## trigonal LiGe10MoTe8Se4 (#156)
HSE06 results
calculated Eg: 0.5 eV

## trigonal Cu3Te2Se (#164), without spin polarization
r2SCAN results
calculated Eg: 0.0 eV

## monoclinic Y2Te3 (#12)
HSE06 results
calculated Eg: 1.4 eV

## Sr2CaWO6 (P21/c)
HSE06 results
calculated Eg: 4.7 eV
experimental value: band gap = 3.51 eV (double perovskite, powder, optical gap quoted from earlier work)

## monoclinic SbPO4 (#11)
HSE06 results
calculated Eg: 5.5 eV

## triclinic ordered Sn0.5Ge0.5OF2 (#2)
HSE06 results
calculated Eg: 4.8 eV

## orthorhombic CsTaS3 (#36)
DD-r2SCANH with spin-orbit coupling results
calculated Eg: 1.5 eV

## rhombohedral MoTeO6 (#148)
r2SCANh results
calculated Eg: 2.8 eV

## monoclinic BiFeO2(O2) (#13)
r2SCAN+U results
calculated Eg: 2.3 eV

## Na2GeO3 (Cmc21)
evGW0 results
calculated Eg: 6.8 eV

## monoclinic La2MgPdO6 (#14)
r2SCAN results
calculated Eg: 2.1 eV

## tetragonal ordered TiRu2Sn0.5Ge0.5 (#141)
HSE06 results
calculated Eg: 0.7 eV

## monoclinic La2Te3O12 (#15)
HSE06 results
calculated Eg: 4.3 eV

## monoclinic As4S4 (#15)
HSE06 results
calculated Eg: 2.4 eV
experimental value: As4S4 (P21/c): band gap = 2.4 eV (single crystal, photoconductivity threshold)

## Li11AgF12 (Pmmm)
HSE06 results
calculated Eg: 5.4 eV

## ZnTiN2 (Pmc21)
r2SCAN+rVV10 results
calculated Eg: 1.5 eV

## dolomite-type BaSn(BO3)2
HSE06 results
calculated Eg: 5.7 eV

## Sr5GdCuMg5O12 (P21/m)
r2SCAN results
calculated Eg: 1.8 eV

## cubic La3InB (#221)
r2SCAN results
calculated Eg: 0.0 eV

## rhombohedral LaLuO3 (#148)
HSE06 results
calculated Eg: 4.8 eV
experimental value: LaLuO3 (perovskite, Pnma): optical gap = 5.6 eV

## trigonal MgAlSi2Te6 (#149)
r2SCAN results
calculated Eg: 0.0 eV

## BaPb2S3 (Immm)
HSE06 with spin-orbit coupling results
calculated Eg: 1.5 eV

## Cs2Au3Sb3 (C2)
r2SCAN+rVV10 results
calculated Eg: 0.6 eV

## monoclinic LiCuCdGeS4 (#7)
HSE06 results
calculated Eg: 2.5 eV

## monoclinic CaHf2ZrN4 (#10)
r2SCAN results
calculated Eg: 0.0 eV

## rhombohedral SiNH (#160)
HSE06 results
calculated Eg: 4.8 eV

## orthorhombic NiGa16Sn7O40 (#25)
PBEsol results
calculated Eg: 1.0 eV

## orthorhombic Li2CaTiO4 (#31)
HSE06 results
calculated Eg: 6.5 eV

## orthorhombic Li4GeTeSe3 (#31)
HSE06 results
calculated Eg: 2.5 eV

## tetragonal AuGaTe2 (#122)
HSE06 results
remark: without spin-orbit coupling
calculated Eg: 0.2 eV

## AlTaO4 (P2/c)
HSE06 results
calculated Eg: 5.4 eV

## monoclinic Al2Si34C35O (#6)
HSE06 results
calculated Eg: 2.0 eV